[rVV10] chlorine monofluoride (ClF) (#14), at 3 GPa (remark: without LO-TO splitting): highest-frequency Γ mode without LO–TO splitting = 609 cm^-1
[DFT-PBEsol] RuMn (R-3m), on the lattice of NiMn (remark: without LO-TO splitting): highest-frequency Γ mode without LO–TO splitting = 347 cm^-1
[DFT-r2SCAN] AsCuNa₂Te₄ (#121) (remark: without LO-TO splitting): highest-frequency Γ mode without LO–TO splitting = 205 cm^-1
[MACE-MPA-0 (machine-learned potential)] Al₂BNP₂ (#8) (remark: without LO-TO splitting): highest-frequency Γ mode without LO–TO splitting = 641 cm^-1
[DFT-r2SCAN] IrKS₂ (#160), +1.5% axial strain in the [0001] direction (remark: without LO-TO splitting): highest-frequency Γ mode without LO–TO splitting = 346 cm^-1
[DFT-PBEsol] As₅Ga₃In₃Sb (#25) (remark: without LO-TO splitting): highest-frequency Γ mode without LO–TO splitting = 239 cm^-1
[DFT-r2SCAN] skutterudite iridium triantimonide, (111) in-plane biaxial strain of -1.6% (remark: without LO-TO splitting): highest-frequency Γ mode without LO–TO splitting = 219 cm^-1
[DFT-PBEsol] ZnTe (P63mc) (remark: without LO-TO splitting): highest-frequency Γ mode without LO–TO splitting = 203 cm^-1; vs measured: ZnTe (zinc blende, F-43m): highest zone-centre phonon 177 cm⁻¹ (single crystal, 300 K, off-resonance Raman)
[DFT-r2SCAN] rhombohedral Ba₂BiO₆Sb, (0001) in-plane biaxial strain of -2% (remark: without LO-TO splitting): highest-frequency Γ mode without LO–TO splitting = 711 cm^-1
[PET-OMAD-S+D3(BJ) (machine-learned potential)] AlO₄W (#12), (001) in-plane biaxial strain of +2% (remark: without LO-TO splitting): highest-frequency Γ mode without LO–TO splitting = 863 cm^-1
[DFT-PBEsol] ordered RhCd₀.₅Hg₁.₅ (#65), -1.5% axial strain in the [010] direction (remark: without LO-TO splitting): highest-frequency Γ mode without LO–TO splitting = 169 cm^-1
[DFT-PBEsol] AlAs₃Ga₂InSb (#38), (001) in-plane biaxial strain of +4.5% (remark: without LO-TO splitting): highest-frequency Γ mode without LO–TO splitting = 298 cm^-1
[DFT-r2SCAN] Ag₃RbTe₂ (#164), (0001) in-plane biaxial strain of -0.8% (remark: without LO-TO splitting): highest-frequency Γ mode without LO–TO splitting = 225 cm^-1
[MACE-MPA-0 (machine-learned potential)] WMoSiGe3 (Cm) (remark: without LO-TO splitting): highest-frequency Γ mode without LO–TO splitting = 308 cm^-1
[DFT-PBEsol] AlCuIrPd (#216), [110] axis strained by +1%, remaining dimensions unchanged (remark: without LO-TO splitting): highest-frequency Γ mode without LO–TO splitting = 300 cm^-1
[PET-OMAD-S (machine-learned potential)] AsGa₄PSb₂ (#82), +0.5% axial strain in the [100] direction (remark: without LO-TO splitting): highest-frequency Γ mode without LO–TO splitting = 337 cm^-1
[DFT-r2SCAN] F₆TaTl (#225) (remark: without LO-TO splitting): highest-frequency Γ mode without LO–TO splitting = 691 cm^-1
[DFT-r2SCAN] Ba₃In₂O₆ (#139), +1% axial strain in the [110] direction (remark: without LO-TO splitting): highest-frequency Γ mode without LO–TO splitting = 570 cm^-1
[MACE-MPA-0 (machine-learned potential)] Cs2TeBr4I2 (I4/mmm) (remark: without LO-TO splitting): highest-frequency Γ mode without LO–TO splitting = 175 cm^-1
[r2SCAN+D3(BJ)] argon (Ar) (#194), at 3 GPa (remark: without LO-TO splitting): highest-frequency Γ mode without LO–TO splitting = 150 cm^-1
[DFT-r2SCAN] BaCdSn (#194) (remark: without LO-TO splitting): highest-frequency Γ mode without LO–TO splitting = 152 cm^-1
[SevenNet-l3i5 (machine-learned potential)] AgInTi₂ (#123) (remark: without LO-TO splitting): highest-frequency Γ mode without LO–TO splitting = 212 cm^-1
[DFT-r2SCAN] As₂BrCa₄I (#166), [11-20], [1-100] shear strain component = +1.5% (remark: without LO-TO splitting): highest-frequency Γ mode without LO–TO splitting = 238 cm^-1
[SevenNet-l3i5 (machine-learned potential)] ordered Mg₀.₈Zn₀.₂Se (#87) (remark: without LO-TO splitting): highest-frequency Γ mode without LO–TO splitting = 210 cm^-1
[SevenNet-0+D3(BJ) (machine-learned potential)] CsKH2Br4 (I422), on the lattice of CsKH2Cl4 (remark: without LO-TO splitting): highest-frequency Γ mode without LO–TO splitting = 612 cm^-1
[DFT-PBEsol] HgRhZr₂ (#123) (remark: without LO-TO splitting): highest-frequency Γ mode without LO–TO splitting = 180 cm^-1
[PET-OMat-S (machine-learned potential)] MgY2Ni2 (Immm), at 1.5 GPa (remark: without LO-TO splitting): highest-frequency Γ mode without LO–TO splitting = 280 cm^-1
[DFT-PBEsol] AlInS₄Zn (#82), (100) in-plane biaxial strain of +1.5% (remark: without LO-TO splitting): highest-frequency Γ mode without LO–TO splitting = 435 cm^-1
[PET-MAD-S 1.6 (machine-learned potential)] InPd₇ (#139), +2% axial strain in the [100] direction (remark: without LO-TO splitting): highest-frequency Γ mode without LO–TO splitting = 211 cm^-1
[DFT-r2SCAN] molybdenum(III) chloride (MoCl₃) (#167) (remark: not the ground state; without LO-TO splitting): highest-frequency Γ mode without LO–TO splitting = 324 cm^-1
[DFT-PBEsol] monoclinic wolframite-type cupric tungstate, (010) in-plane biaxial strain of +1% (remark: not the ground state; without LO-TO splitting): highest-frequency Γ mode without LO–TO splitting = 870 cm^-1; vs measured: unstrained CuWO4 (P-1): highest zone-centre phonon 906 cm⁻¹ (single crystal, Raman scattering)
[DFT-PBEsol] AgOTeY (#166) (remark: doubtful: differences from other cells or methods may come from unequal k-meshes, smearings or other settings; without LO-TO splitting): highest-frequency Γ mode without LO–TO splitting = 477 cm^-1